DFT results

Measurements on Fe0.5Pd0.5 (alloy, Fm-3m) find a saturation moment per atom of 1.586 μB. Within DFT (PBE), rhombohedral FePd [R-3m, #166] is found to have a magnetic moment of 1.59 μB per atom.
TiV2Sn [I4/mcm] was studied in DFT (PBE), where its magnetic moment equals 0.00 μB per atom.
orthorhombic Co2Si [Pnnm, #58] (keeping the Pd2Si lattice) was studied in r2SCAN meta-GGA, where its magnetic moment equals 0.97 μB per atom.
tetragonal VO2 [I4/mmm, #139] (ferromagnetic) was studied in HSE06 hybrid DFT, where its magnetic moment equals 0.33 μB per atom.
Within r2SCAN meta-GGA, Ru3Co2Ni [P4/mmm] (on the lattice of Fe3Co2Ni) is found to have a magnetic moment of 0.82 μB per atom.
monoclinic K2Mn2CoO4 [C2/c, #15] was studied in PBE+U, where its magnetic moment equals 0.00 μB per atom.
monoclinic MnFe2CoB2 [Cm, #8] was studied in DFT (PBE), where its magnetic moment equals 0.89 μB per atom.
tetragonal TlCdVF6 [P42nm, #102] was studied in r2SCAN meta-GGA, where its magnetic moment equals 0.22 μB per atom.
Fe5Pd5B2 [F-43m] was studied in DFT (PBE), where its magnetic moment equals 1.15 μB per atom.
Within DFT-LDA, monoclinic VCuBr2F [P2/m, #10] (at 5 GPa) is found to have a magnetic moment of 0.60 μB per atom.
Within r²SCAN+rVV10, tetragonal Cr3SnP [P-421m, #113] (remark: doubtful) is found to have a magnetic moment of 0.15 μB per atom.
cubic MnZn3 [Pm-3m, #221] was studied in DFT (PBE) (remark: not the ground state), where its magnetic moment equals 0.65 μB per atom.
Within DFT (PBEsol), PdPt2Ni [Pmmm] (on the lattice of CoPt2Ni) is found to have a magnetic moment of 0.30 μB per atom.
monoclinic VFeP2S6 [C2, #5] (at 4 GPa) was studied in HSE06 hybrid DFT, where its magnetic moment equals 0.10 μB per atom.
Within HSE06 hybrid DFT, trigonal Ba3PbMn4O12 [P-3m1, #164] (remark: not the ground state) is found to have a magnetic moment of 0.60 μB per atom.
orthorhombic MnFe2Pd4Ni5 [Pmm2, #25] was studied in LDA (VWN), where its magnetic moment equals 1.17 μB per atom.
trigonal MnZnPI [P3m1, #156] was studied in DFT (PBE) (remark: not the ground state), where its magnetic moment equals 1.22 μB per atom.
monoclinic NiBi2SnO6 [Cm, #8] was studied in HSE06 hybrid DFT (remark: not the ground state), where its magnetic moment equals 0.20 μB per atom.
In the lab, Co2FeAl (Fm-3m) shows a saturation moment per atom of 1.32 μB (L2_1, 4 K). Within DFT (PBEsol), cubic Co2FeAl [Fm-3m, #225] is found to have a magnetic moment of 1.24 μB per atom.
rhombohedral Co2Cu3Al2 [R3m, #160] was studied in DFT (PBEsol), where its magnetic moment equals 0.37 μB per atom.
orthorhombic TaTiO4 [Cmmm, #65] ((100) in-plane biaxial strain of +0.75%) was studied in WC, where its magnetic moment equals 0.11 μB per atom.
Within DFT (PBE), hexagonal SrNi2In3 [P6/mmm, #191] is found to have a magnetic moment of 0.00 μB per atom.
orthorhombic Na5MnO4 [Pmn21, #31] (ferromagnetic) was studied in DFT (PBE), where its magnetic moment equals 0.40 μB per atom.
Within DFT (PBEsol), Na2CuF4 [P21/c] (-0.75% biaxial strain in the (100) plane) is found to have a magnetic moment of 0.14 μB per atom.
Within DFT (PBEsol), monoclinic Ta4VCr2N7 [C2/m, #12] (remark: doubtful) is found to have a magnetic moment of 0.22 μB per atom.
Within DFT (PBE), VW2NbS8 [Pmm2] (+1% uniaxial strain along [100]) is found to have a magnetic moment of 0.12 μB per atom.
tetragonal La2RuAlO6 [I4/m, #87] (+2.4% strain along [001], no Poisson relaxation) was studied in DFT (PBE), where its magnetic moment equals 0.10 μB per atom.
Within DFT-LDA, a sheet of GdLaBr6 is found to have a magnetic moment of 0.88 μB per atom.
Within SCAN, Fe2CoNi [P4/mmm] (at 7.5 GPa) is found to have a magnetic moment of 2.08 μB per atom.
Within DFT (PBE), MnBi2P2I2 [R-3m] is found to have a magnetic moment of 0.71 μB per atom.
Within SCAN, rhombohedral Mn3FeSi4 [R3, #146] is found to have a magnetic moment of 0.88 μB per atom.
Within WC, rhombohedral MnSnSe3 [R3, #146] (+2% strain along [0001], no Poisson relaxation) is found to have a magnetic moment of 0.70 μB per atom.